Computed values

With r²SCAN+U, we obtain for monoclinic NpLiRb2Cl6 [C2/m] an energy above the convex hull of 37 meV atom⁻¹ and a volumetric mass density of 3.58 g/cm³.
With r²SCAN, we obtain for CaYNi10 [Pmmm] a n(Y 4d) per atom summed over filled states of 2.3, a DOS-weighted average of E − EF over occupied Y 4d states of -2.84 eV, a n(Ni 3d) per atom summed over filled states of 8.9 and a DOS-weighted average of E − EF over occupied Ni 3d states of -1.93 eV.
With r²SCAN, we obtain for orthorhombic CuRh2Y2 [Immm] a cell volume per atom of 19 Å³/atom.
With r²SCAN, we obtain for tetragonal Sn4Mg3ScBa2 [P-4m2] an ε2 at 0.5 eV excluding the intraband (Drude) term of 16, an ε2 at 0.75 eV excluding the intraband (Drude) term of 7.6, an ε2 at 1 eV excluding the intraband (Drude) term of 6.2, an ε2 at 1.25 eV excluding the intraband (Drude) term of 8.6, an ε2 at 1.5 eV excluding the intraband (Drude) term of 14 and an ε2 at 2 eV excluding the intraband (Drude) term of 18.
With HSE, we obtain for monoclinic PuAgRbS3 [P21/m] a calculated band-gap energy of 0.9 eV.
Calculations on tetragonal Rh2Zr3Mg [P4mm] with r²SCAN yield a real relative permittivity (n² − k²) at 633 nm of 1.7 and an imaginary part of the dielectric constant at a wavelength of 633 nm of 21.
With r²SCAN, we obtain for monoclinic PbOs2Ce6 [C2/m] a calculated band gap with SOC of 0.00 eV.
Calculations on orthorhombic AuMg4Ca [Pmma] with r²SCAN yield a n(Au 5d) per atom summed over filled states of 9.8 and a DOS-weighted average of E − EF over occupied Au 5d states of -5.30 eV.
Calculations on scheelite-type Mo2YLiO8 [I-4] with r²SCAN yield a ΔE(VB1–VB2) of 0.00 eV.
Calculations on C17H12ClN3O5 [P-1] with r²SCAN+rVV10 yield a cell volume per atom of 10 Å³/atom.
Calculations on tetragonal N4H16HgBr6 [P4/mnc] with r²SCAN+rVV10 yield an average Bader volume of N of 14.9 Å3, an average Bader volume of H of 3.0 Å3, an average Bader volume of Hg of 23.0 Å3 and an average Bader volume of Br of 37.7 Å3.
With r²SCAN+U, we obtain for tetragonal VCrMg14O16 [P4/mmm] a Mg–O nearest-neighbor distance of 2.05 Å, a Cr–O nearest-neighbor distance of 2.10 Å and a V–O nearest-neighbor distance of 2.10 Å.
Calculations on cubic AgPdSc4 [F-43m] with r²SCAN yield a volume-normalised absorption cross-section of a small spherical particle in water over 400–700 nm of 19 μm²/μm³ and a volume-normalised absorption cross-section of a small spherical particle in water over 700–1350 nm of 5.2 μm²/μm³.
Calculations on Rb2MgPd2O6 [C2/m] with r²SCAN yield a ΔE(VB1–VB2) of 0.11 eV.
Calculations on orthorhombic CdSrCs2Sb2 [Pmc21] with r²SCAN+rVV10 yield an electron effective mass m* of 0.29 m_e.
Calculations on triclinic C9H8ClN9O6 [P-1] with HSE yield a calculated Eg (direct) of 2.54 eV and a calculated band gap with SOC of 2.54 eV.
Calculations on LaPdAl4Ge2 [R-3m] with r²SCAN yield an E_f of -0.6 eV/atom.
With r²SCAN+U, we obtain for triclinic TcCrO4Cl [P-1] a total magnetic moment per atom of 0.0 μB per atom.
Calculations on tetragonal MgLaCa2 [P4mm] with r²SCAN yield a Ca–Mg nearest-neighbor distance of 3.43 Å, a La–Mg nearest-neighbor distance of 3.43 Å and a Ca–La nearest-neighbor distance of 3.89 Å.
Calculations on orthorhombic Sn5Rh3La2 [Ibam] with r²SCAN yield a calculated band-gap energy of 0.0 eV.
Calculations on hexagonal Sn3AuLa5 [P63/mcm] with r²SCAN yield a La–Au nearest-neighbor distance of 3.14 Å and a La–Sn nearest-neighbor distance of 3.31 Å.
With HSE, we obtain for orthorhombic PuGeON [Pmmn] a calculated band-gap energy of 0.3 eV.
With r²SCAN+rVV10, we obtain for orthorhombic MnCs2Se2 [Ibam] a mh* along c of 2.9 m_e and a hole effective mass along a of 6.3 m_e.
With r²SCAN, we obtain for monoclinic Nb2O5 [C2] an electron density-of-states effective mass of 2.0 m_e, an effective DOS Nc (T = 300 K) of 7.3e+19 per cm³, an energy of the next conduction band above the lowest one of 0.89 eV, a hole effective mass of 1.2 m_e, a valence-band density-of-states effective mass of 1.7 m_e and an effective density of states for holes at T = 300 K of 5.6e+19 per cm³.
With r²SCAN, we obtain for EuI3O9 [P21/c] an electron density-of-states effective mass of 11 m_e, an effective DOS Nc (T = 300 K) of 9.3e+20 per cm³, an energy difference from the first conduction band to the next with the same spin of 0.00 eV, an E_CBM(opposite spin) − E_CBM of 3.46 eV, a hole effective mass of 4.8 m_e and a valence-band density-of-states effective mass of 2.7 m_e.
Calculations on tetragonal SnGa2Ta5 [I4/mcm] with r²SCAN yield a calculated band gap with SOC of 0.00 eV. Experiment gives SnGa2Ta5 (I4/mcm) a band gap of 0 eV (a metal, no gap).
With r²SCAN, we obtain for monoclinic Ag2CuCa8 [Cm] a mean net atomic charge of Ca from Bader analysis of 1.03 e, a mean net atomic charge of Cu from Bader analysis of -2.73 e and a mean net atomic charge of Ag from Bader analysis of -2.75 e.
With r²SCAN, we obtain for tetragonal Al12NbZr3 [P4mm] a spectral reflectance R(λ) at 450 nm of 54 %, a spectral reflectance R(λ) at 550 nm of 55 %, a spectral reflectance R(λ) at 633 nm of 57 % and a spectral reflectance R(λ) at 650 nm of 56 %.
With r²SCAN+rVV10, we obtain for La9Sb5O5 [P4/n] a spectral width of the hyperbolic regime of 0.20 eV and an average interband contribution to Im(ε) in the 800–2500 nm range of 1.9.
Calculations on C13H9BCl3N [P-1] with HSE yield a calculated Eg (direct) of 2.53 eV and a calculated band gap with SOC of 2.53 eV.
Calculations on tetragonal Ru3MnZr4 [P4/mmm] with r²SCAN yield a volumetric mass density of 8.53 g/cm³.
With r²SCAN+U, we obtain for Ba4CaMn2MoO12 [R3m] a total magnetic moment per atom of 0.0 μB per atom.